According to r²SCAN+rVV10, Zr2CuP (space group Amm2) has a D(E) averaged from about 0.2 eV below to about 0.2 eV above E_F of 0.540 states/eV per atom, a ⟨v_F⟩ of 4.166 10⁵ m/s, a free-carrier plasma energy averaged over all directions of 3.942 eV and a direction-averaged ρλ of 13.94 10⁻¹⁶ Ω m².

According to HSE12s, IrPdCuGa intermetallic (space group No. 216) (at 10 GPa) has a D(E) averaged from about 0.2 eV below to about 0.2 eV above E_F of 0.249 states/eV per atom and a ⟨v_F⟩ of 7.805 10⁵ m/s.

At the r²SCAN+SOC level, ordered Ba0.5Sr1.5CoPdN (space group No. 69) (+1% biaxial strain in the (010) plane, other dimensions held) shows a D(E) averaged from about 0.2 eV below to about 0.2 eV above E_F of 0.410 states/eV per atom, an energy relative to the unstrained structure of 2.762 meV atom⁻¹ and an average in-plane stress (σ_xx + σ_yy)/2 (tensile > 0) of 2.090 GPa.

According to r2SCAN, zirconium cobalt boride (ZrCo3B) (space group No. 221) (on the lattice of ZrRh3B) has a D(E) averaged from about 0.2 eV below to about 0.2 eV above E_F of 0.371 states/eV per atom, a near-E_F spin polarization of 18.78 % and a maximum atom-resolved spin moment of 1.594 Bohr magnetons.

According to SOGGA, TiReSeTe3 (space group No. 156) (on the lattice of TiZrSeTe3) has a D(E) averaged from about 0.2 eV below to about 0.2 eV above E_F of 0.632 states/eV per atom.

At the HSE06 level, NbPd6Sn intermetallic (space group No. 123) shows a D(E) averaged from about 0.2 eV below to about 0.2 eV above E_F of 0.428 states/eV per atom.

At the LDA level, Cu2Sb-type MnAlGe (space group P4/nmm) (at 5 GPa) shows a D(E) averaged from about 0.2 eV below to about 0.2 eV above E_F of 0.577 states/eV per atom, a near-E_F spin polarization of -26.72 % and a maximum atom-resolved spin moment of 1.933 Bohr magnetons. As measured, MnAlGe (P4/nmm) at ambient pressure has an ordered moment of 1.4 μB (powder, for Mn, neutron diffraction).

At the HSE12+SOC level, Ba2IrO4 (space group I4/mmm) (+1% biaxial strain in the (110) plane) shows a D(E) averaged from about 0.2 eV below to about 0.2 eV above E_F of 0.162 states/eV per atom, an energy relative to the unstrained structure of 2.034 meV atom⁻¹ and an average in-plane stress (σ_xx + σ_yy)/2 (tensile > 0) of 2.079 GPa.

According to HSE06, nickel silicide (Ni3Si) (space group No. 221) (-1% uniaxial strain along [110]) has a D(E) averaged from about 0.2 eV below to about 0.2 eV above E_F of 0.331 states/eV per atom, a ⟨v_F⟩ of 1.979 10⁵ m/s, an energy relative to the unstrained structure of 0.962 meV atom⁻¹ and a tension-positive uniaxial stress of -3.103 GPa.

At the LDA (VWN) level, Pt2CuGa intermetallic (space group No. 47) shows a D(E) averaged from about 0.2 eV below to about 0.2 eV above E_F of 0.255 states/eV per atom and a ⟨v_F⟩ of 8.510 10⁵ m/s.

At the HSE06 level, CaMgZn2Al intermetallic (space group No. 119) (+1.5% biaxial strain in the (001) plane) shows a D(E) averaged from about 0.2 eV below to about 0.2 eV above E_F of 0.394 states/eV per atom and an average in-plane stress (σ_xx + σ_yy)/2 (tensile > 0) of 0.713 GPa.

At the r²SCAN+rVV10 level, NiAgCu3 intermetallic (space group No. 44) (+3% biaxial strain in the (001) plane, other dimensions held) shows a D(E) averaged from about 0.2 eV below to about 0.2 eV above E_F of 0.438 states/eV per atom.